Simulation summary

| Formula | Symmetry | System | Method | Result | measured |
|---|---|---|---|---|---|
| PbF4 | I4/mmm | - | r²SCAN+rVV10 | net magnetic moment μ 0.00 μB per atom | - |
| LiAgMgS2 | P2/m, No. 10 | - | DFT-PBE | net magnetic moment μ 0.00 μB per atom | - |
| Cs3AcBr6 | R-3c | - | r²SCAN+rVV10 | volume per atom 45.9 A^3/atom | - |
| Eu(OH)Br2 | P2_1/m, No. 11 | - | the Hubbard-I limit (on PBEsol, with multiplets scaled to measurement) | Hubbard-I lanthanide valency 3; ΔCT (occupied bands → 4f states) 2.0 eV | - |
| Cs2NiPdF6 | R3m | - | r²SCAN+U | volume per atom 16.9 A^3/atom | - |
| Lu2GaAlO6 | Ibca | - | hybrid DFT (HSE06) | formation enthalpy -3.11 eV per atom | - |
| Rb2AgP | Cmcm, No. 63 | - | hybrid DFT (HSE06) | calculated minimum direct band gap 1.79 eV | - |
| CsCoCl4 | P2_1/c, No. 14 | - | r²SCAN+U | ρ 3.22 g/cm^3; signed distance to the hull of all other phases (positive above) 115 meV per atom | - |
| TiGeSi4O12 | I-4, No. 82 | - | DFT (r2SCAN) | ρ 1.93 g/cm^3; signed distance to the hull of all other phases (positive above) 67 meV per atom; cohesive energy of the solid 6.21 eV per atom | - |
| ZrTa2V6 | P-3m1, No. 164 | - | DFT-PBE | B0 174 GPa | - |
| Ca2TeI2 | R-3m, No. 166 | - | rev-vdW-DF2 | calculated difference between the minimum direct gap and the fundamental band gap of the freestanding monolayer 0.72 eV; monolayer ionization potential 6.15 eV; work function difference ΔΦ between the two faces of a free-standing layer 0.00 eV; calculated ΔEg (free-standing 1L − bulk) 0.04 eV; total magnetic moment per area of an isolated single layer 0 μB per nm² | - |
| Th2ZrH6 | I4/mmm, No. 139 | - | r²SCAN+rVV10 | formation enthalpy -0.57 eV per atom | - |
| Cs2AuP | Cmcm, No. 63 | - | DFT (r2SCAN) | formation enthalpy -0.58 eV per atom | - |
| paramontroseite VO2 | Pnma, No. 62 | - | DFT-PBE | volume per atom 10.9 A^3/atom | volume 11.21 Å³/atom (diffraction) |
| Al5C3N | R-3m | no spin | DFT (r2SCAN) | ρ 3.01 g/cm^3; cohesive energy of the solid 5.52 eV per atom | Al5C3N (P63mc): density 3.039 g/cm³ (X-ray density, X-ray diffraction) |
| YC7I2 | C2/m, No. 12 | - | DFT (r2SCAN) | net magnetic moment μ 0.00 μB per atom | - |